compound; symmetry; theory; result; lab value
cesium zinc indium fluoride (CsZn2In2F7); R32, no. 155; HSE; "theoretical minimum direct energy gap 2.97 eV; theoretical fundamental gap including spin–orbit effects 2.23 eV"; -
PbBi2O4; C2/m; r²SCAN+rVV10; "theoretical minimum direct energy gap 2.33 eV; theoretical fundamental gap including spin–orbit effects 2.16 eV"; -
potassium palladium chromium oxide (KPdCr2O8); P-3, no. 147; r²SCAN; theoretical minimum direct energy gap 0.68 eV; -
potassium bismuth sulfide (KBiS2); R-3m, no. 166; GW (G0W0 from r²SCAN); "theoretical minimum direct energy gap 2.69 eV; QP weight at the VBM 0.75; quasiparticle weight at the conduction band minimum 0.80; theoretical fundamental gap including spin–orbit effects 1.78 eV; theoretical SOC-corrected minimum direct gap 2.11 eV"; "band gap = 1.55 eV (powder, diffuse reflectance); KBiS2 (alloy, Fm-3m): band gap = 1.23 eV (diffuse reflectance)"
lithium thallium indium bromide (Li2Tl3InBr6); C2/m, no. 12; HSE; "theoretical minimum direct energy gap 2.44 eV; theoretical fundamental gap including spin–orbit effects 2.16 eV; theoretical SOC-corrected minimum direct gap 2.31 eV"; -
Y2CuScTe5; Cmc21; r²SCAN+rVV10; "theoretical minimum direct energy gap 0.20 eV; theoretical fundamental gap including spin–orbit effects 0.15 eV"; -
silver magnesium oxide (AgMgO2); Cmmm, no. 65; HSE; "theoretical minimum direct energy gap 0.50 eV; theoretical fundamental gap including spin–orbit effects 0.42 eV; theoretical SOC-corrected minimum direct gap 0.50 eV"; -
RuSbTe; P21; HSE; "theoretical minimum direct energy gap 1.46 eV; theoretical fundamental gap including spin–orbit effects 1.36 eV; theoretical SOC-corrected minimum direct gap 1.44 eV"; RuSbTe (P21/c): band gap = 0.5 eV (thermal gap, from data above 500 K, resistivity vs temperature), band gap = 0.5 eV
NbK3Te2S2; Fmm2, no. 42; HSE; "theoretical minimum direct energy gap 2.04 eV; theoretical fundamental gap including spin–orbit effects 1.97 eV; theoretical SOC-corrected minimum direct gap 1.97 eV"; -
MgGa2SnN4; I-42m; HSE; "theoretical minimum direct energy gap 2.40 eV; theoretical fundamental gap including spin–orbit effects 2.40 eV; theoretical SOC-corrected minimum direct gap 2.40 eV"; -
PbIn2Br2Cl2; C2/m; r²SCAN+rVV10; "theoretical minimum direct energy gap 2.03 eV; theoretical fundamental gap including spin–orbit effects 1.70 eV"; -
francium silver bismuth chloride (Fr2AgBiCl6); Fm-3m, no. 225; HSE; "theoretical minimum direct energy gap 3.84 eV; theoretical fundamental gap including spin–orbit effects 2.30 eV; theoretical SOC-corrected minimum direct gap 2.78 eV"; -